r2SCAN+D3 gives Cs₂AgSbCl₆ double perovskite in Fm3̄m, no. 225 a cell volume per atom of 30.1 Å³/atom. As measured, it has a volume of 30.32 Å³/atom (213 K, diffraction).
rev-vdW-DF2 gives lawrencite (FeCl₂) in R3̄m, no. 166 a cell volume per atom of 20.5 Å³/atom. In the lab, FeCl2 (R-3m) shows a volume of 21.91 Å³/atom (diffraction).
r2SCAN+D3 predicts that AlB2-type ZrB₂ has a cell volume per atom of 10.2 Å³/atom. Measurements on it find a volume of 10.18 Å³/atom (diffraction).
LDA gives hexagonal InGaO₃ in P6₃/mmc, no. 194 a cell volume per atom of 11.2 Å³/atom. As measured, InGaO3 (P63/mmc) has a volume of 11.42 Å³/atom (diffraction).
PBE0 predicts that orthorhombic α-CuSCN has a cell volume per atom of 17.0 Å³/atom. Experiment gives it a volume of 16.53 Å³/atom (diffraction).
PBE0 gives cubic La₃Te₄ in I4̄3d, no. 220 a cell volume per atom of 32.1 Å³/atom. Measurements on La3Te4 (I-43d) find a volume of 31.88 Å³/atom (diffraction).
optB86b-vdW gives Li3N in P6/mmm a cell volume per atom of 11.0 Å³/atom. In the lab, it shows a volume of 11.36 Å³/atom (diffraction).
r2SCAN+D3 gives hcp Ru in P63/mmc a cell volume per atom of 13.3 Å³/atom. Experiment gives it a volume of 13.55 Å³/atom (diffraction).
rVV10 gives cubic perovskite CsCaCl₃ a cell volume per atom of 31.2 Å³/atom.
B3LYP predicts that cubic SrTiO₃ in Pm3̄m, no. 221 has a cell volume per atom of 12.1 Å³/atom. In experiments on SrTiO3 (Pm-3m), the volume is 11.91 Å³/atom (diffraction).
B3LYP predicts that beta-brass (CuZn) has a cell volume per atom of 13.6 Å³/atom. In experiments on CuZn (Pm-3m), the volume is 12.77 Å³/atom (diffraction).
LAK gives thenardite-type Ag₂SO₄ a cell volume per atom of 14.1 Å³/atom. As measured, it has a volume of 13.40 Å³/atom (diffraction).